DFT results

According to DFT-r2SCAN, ordered Rb$_{0.75}$K$_{0.25}$H (Pm-3m, No. 221) has an a of 5.929 angstrom, a D$_{calc}$ of 2.386 g/cc, a mean nearest-neighbour distance of 2.965 angstrom and a mean Rb–neighbor distance (6 nearest neighbors) of 2.965 angstrom.
According to DFT-r2SCAN, hexagonal GaInO$_3$ (P6$_3$/mmc, No. 194) has an a of 3.329 angstrom, a cell parameter along the c axis of 12.07 angstrom, a D$_{calc}$ of 6.667 g/cc, a mean nearest-neighbour distance of 1.992 angstrom, a shortest In–X distance (X in the first shell) of 2.193 angstrom and a distance from indium to the furthest atom in its first coordination sphere of 2.193 angstrom. Experimentally, it has a = 3.31, c = 12.039 Å (diffraction).
At the DFT-r2SCAN level, BaSrTe2 (P4/mmm) (+1% uniaxial strain along [001]) shows an a of 4.875 angstrom, a cell parameter along the c axis of 6.970 angstrom, a D$_{calc}$ of 4.814 g/cc, a mean nearest-neighbour distance of 3.447 angstrom, a shortest Sr–X distance (X in the first shell) of 3.447 angstrom and a distance from strontium to the furthest atom in its first coordination sphere of 3.485 angstrom.
At the DFT-r2SCAN level, Bi$_5$SbWO$_{12}$ (P1, No. 1) shows an a of 6.746 angstrom, a cell length b of 6.765 angstrom, a cell parameter along the c axis of 6.888 angstrom, a D$_{calc}$ of 8.685 g/cc, a mean nearest-neighbour distance of 2.035 angstrom and a shortest Bi–X distance (X in the first shell) of 2.127 angstrom.
At the DFT-r2SCAN level, Cd$_2$BeTe$_3$ (P3m1, No. 156) ((0001) biaxial strain, ε = -2.4%) shows an a of 4.307 angstrom, a cell parameter along the c axis of 22.37 angstrom, a D$_{calc}$ of 5.698 g/cc, a mean nearest-neighbour distance of 2.626 angstrom, a shortest Cd–X distance (X in the first shell) of 2.769 angstrom and a distance from cadmium to the furthest atom in its first coordination sphere of 2.804 angstrom.
According to DFT-r2SCAN, Pt$_5$W (P-62m, No. 189) (under an applied pressure of 3 GPa) has an a of 4.799 angstrom, a cell parameter along the c axis of 4.546 angstrom, a D$_{calc}$ of 21.23 g/cc, a mean nearest-neighbour distance of 2.745 angstrom, a shortest Pt–X distance (X in the first shell) of 2.723 angstrom and a distance from platinum to the furthest atom in its first coordination sphere of 2.795 angstrom.
According to DFT-r2SCAN, Pt$_4$CrV (Pmmm, No. 47) (uniaxial [010] strain of +1.5%) (remark: doubtful) has an a of 2.760 angstrom, a cell length b of 3.826 angstrom, a cell parameter along the c axis of 8.332 angstrom, a D$_{calc}$ of 16.67 g/cc, a mean nearest-neighbour distance of 2.705 angstrom and a shortest Pt–X distance (X in the first shell) of 2.678 angstrom.
At the DFT-r2SCAN level, RhLaAs (I4$_1$md, No. 109) ((001) biaxial strain, ε = -0.75%) shows an a of 4.176 angstrom, a cell parameter along the c axis of 15.07 angstrom, a D$_{calc}$ of 8.008 g/cc, a mean nearest-neighbour distance of 2.704 angstrom, a shortest Rh–X distance (X in the first shell) of 2.456 angstrom and a distance from rhodium to the furthest atom in its first coordination sphere of 2.473 angstrom. Experimentally, unstrained RhLaAs (I41md) has a = 4.187, c = 14.95 Å (diffraction).
At the DFT-HSE06 level, Al$_3$GaP$_3$As (Amm2, No. 38) shows an a of 3.908 angstrom, a cell length b of 7.816 angstrom, a cell parameter along the c axis of 11.05 angstrom, a D$_{calc}$ of 3.136 g/cc and a mean nearest-neighbour distance of 2.381 angstrom.
At the DFT-r2SCAN level, NiBa$_3$O$_4$ (R-3c, No. 167) shows an a of 7.825 angstrom, a cell parameter along the c axis of 16.68 angstrom, a D$_{calc}$ of 6.021 g/cc, a mean nearest-neighbour distance of 2.274 angstrom, a shortest Ni–X distance (X in the first shell) of 1.816 angstrom and a distance from nickel to the furthest atom in its first coordination sphere of 1.816 angstrom.
According to r2SCAN+D3(BJ), GeTe$_2$ (P2$_1$/c, No. 14) (under an applied pressure of 6 GPa) has an a of 6.440 angstrom, a cell length b of 7.878 angstrom, a cell parameter along the c axis of 6.652 angstrom, a D$_{calc}$ of 6.737 g/cc, a mean nearest-neighbour distance of 2.587 angstrom and a shortest Ge–X distance (X in the first shell) of 2.581 angstrom.
According to DFT-HSE06, K2MoOF5 (I4mm) (remark: doubtful: two programs disagree under PBEsol) has an a of 6.050 angstrom, a cell parameter along the c axis of 8.710 angstrom and an average nearest-neighbor distance at the 12-coordinate K site of 3.061 angstrom.
At the HSE06+D3 level, cinnabar-type HgO (uniaxial [0001] strain of +0.8%) shows an a of 3.667 angstrom, a cell parameter along the c axis of 8.924 angstrom, a D$_{calc}$ of 10.38 g/cc and a mean transverse strain ε$_{trans}$ of -0.154 %. As measured, unstrained HgO (P3121) has a = 3.577, c = 8.681 Å (diffraction). As measured, unstrained HgO (trigonal, P3121) has a density of 11.14 g/cm³.
At the DFT-r2SCAN level, CuPdHf (P4/nmm, No. 129) shows an a of 3.389 angstrom, a cell parameter along the c axis of 8.347 angstrom, a D$_{calc}$ of 12.07 g/cc and a mean nearest-neighbour distance of 2.694 angstrom.
According to DFT-r2SCAN, AuZr$_2$ (I4/mcm, No. 140) has an a of 6.797 angstrom, a cell parameter along the c axis of 5.508 angstrom, a D$_{calc}$ of 9.904 g/cc and a mean nearest-neighbour distance of 2.864 angstrom.
According to DFT-HSE06, GaGeP (P3m1, No. 156) has an a of 3.918 angstrom, a cell parameter along the c axis of 9.607 angstrom, a D$_{calc}$ of 4.507 g/cc, a mean nearest-neighbour distance of 2.371 angstrom, a shortest Ge–X distance (X in the first shell) of 2.351 angstrom and a distance from germanium to the furthest atom in its first coordination sphere of 2.472 angstrom.